Formula	Space group	System	Method	Remark	Result	experimental value
KTl7S8O24F8	Cm	-	HSE06 hybrid DFT	-	calculated band gap 6.3 eV	-
LaY7O12	C2/c, No. 15	-	r2SCAN meta-GGA	-	K0 145 GPa	-
CaTi3N4	I4/mmm, No. 139	-	r2SCAN meta-GGA	-	modulus of rigidity 175 GPa; Young's modulus (Y) 421 GPa	-
YHfN2	R-3m	neutral N vacancy, N-rich	r2SCAN meta-GGA	-	formation energy 4.4 eV	-
Mg5Cd2In5	C2/m, No. 12	slab: large	r2SCAN meta-GGA	−2.19 eV on another face	DFT-r2SCAN adsorption energy of atomic chlorine -1.84 eV	-
TiIn(201) slab	P4/mmm, No. 123	-	r2SCAN meta-GGA	-	surface energy per unit area 1.4 J m-2	-
HfMoC2(10-14) slab	R-3m, No. 166	-	r2SCAN meta-GGA	-	surface energy per unit area 1.5 J m-2	-
ScBr	R-3m, No. 166	-	r2SCAN+rVV10	-	energy above the lowest-energy combination of other phases 24 meV atom⁻¹; electronic density of states at the Fermi level N(EF) 0.59 per eV per atom	-
Ca2InN	Cmcm, No. 63	-	r2SCAN meta-GGA	-	particle elongation (Gibbs–Wulff construction) 1.05; equilibrium morphology flatness 1; fraction of the Wulff shape covered by the predominant {hkl} family 53 %; Wulff-averaged surface energy 0.70 J m-2; formation energy of a 5 nm nanoparticle -0.706 eV atom⁻¹; sphericity Ψ of the equilibrium particle shape 0.87	-
Ho2Pd2In(211) slab	P4/mbm, No. 127	-	r2SCAN meta-GGA	-	surface energy per unit area 1.2 J m-2	-
CaMn(C3H2O4)2·4H2O	C2/c, No. 15	-	r2SCAN+U+rVV10	-	energy barrier for interlayer sliding 23.63 meV/Å^2; sliding energy barrier (higher value if there are two interlayer gaps) 23.63 meV/Å^2	-
Ca2Cu3	Cmcm, No. 63	-	r2SCAN meta-GGA	-	volume 21 A^3/atom	-
tetragonal Tl2Ba2CuO6	-	-	r2SCAN meta-GGA	-	K0 82 GPa	-
BiScS3	R3c, No. 161	-	HSE06 hybrid DFT	-	calculated min. direct gap 2.46 eV	-
Cs2Mg3SnP4	Ibam, No. 72	-	r2SCAN+rVV10	no self-trapped carrier was found	self-trapped hole (STH) binding energy 0.00 eV	-
Nb5Se2	I4/mmm, No. 139	-	vdW-DF3-opt2	-	volumetric mass density 7.91 g/cm3; energy above the lowest-energy combination of other phases 17 meV atom⁻¹; electronic density of states at the Fermi level N(EF) 0.78 per eV per atom	-
HfTi4N4	I4/m	(001) surface	the study of adsorption in HSE06 (starting from r2SCAN's structures)	-	hydrogen adsorption energy calculated with the HSE06 hybrid functional -0.48 eV; energy of adsorption of OH from the Heyd–Scuseria–Ernzerhof (HSE06) functional -1.59 eV; ΔE_ads(H) − ΔE_ads(OH) (HSE06) 1.11 eV	-
CsAgSn3	I4mm	-	r2SCAN+rVV10	-	ΔHf -0.2 eV atom⁻¹	-
Y2PtGe	P21/m	-	r2SCAN meta-GGA	-	modulus of rigidity 48 GPa; Young's modulus (Y) 122 GPa	-
Ca3La2Ag3CrF18	P1	-	r2SCAN meta-GGA	the magnetic order is undecided	magnetization M 0.1 μ_B/atom	-
Cd3Te2S	Fdd2, No. 43	neutral missing Cd atom	r2SCAN+rVV10	-	ΔM_tot per vacancy 0.00 μB	-
AgAlTe2	I-42d	neutral Ag vacancy, Ag-rich	r2SCAN meta-GGA	-	formation energy 0.7 eV	-
P4O6(211) slab	I-43m, No. 217	-	r2SCAN+rVV10	-	surface energy per unit area 0.1 J m-2	-
PbBi2S4	R-3m, No. 166	-	HSE06+D3	-	ΔHf -0.4 eV atom⁻¹	-
CaLuF5	C2/c, No. 15	-	HSE06 hybrid DFT	-	calculated band gap 8.6 eV	-
InGaAl2O6	Pna21, No. 33	-	r2SCAN meta-GGA	-	volume 10 A^3/atom	-
cubic double perovskite Ba2YNbO6	-	-	r2SCAN meta-GGA	-	modulus of rigidity 85 GPa; Young's modulus (Y) 214 GPa	Young's modulus 217 GPa (nanoindentation)
BaLa2Ta2N6	I4/mmm, No. 139	-	r2SCAN meta-GGA	-	magnetization M 0.0 μ_B/atom	-
zinc-blende GeSi	F-43m, No. 216	Rh substitutional on Ge	the study of a defect (r2SCAN, against HSE06's band edges)	-	defect formation energy E_f (EF at midgap, most favorable chemical potentials) 2.00 eV	-
RbAlTi3O8	Cm, No. 8	-	r2SCAN meta-GGA	-	volumetric mass density 4.28 g/cm3; energy above the lowest-energy combination of other phases 21 meV atom⁻¹; cohesive energy Ec 6.35 eV atom⁻¹	-
La2Ir3Ge5	Ibam	(101) surface	r2SCAN meta-GGA	-	WF 4.0 eV	-
stannite Cu2HgSnS4	-	interstitial H atom	the study of a defect (r2SCAN, against HSE06's band edges)	-	defect formation energy E_f (EF at midgap, most favorable chemical potentials) 1.15 eV	-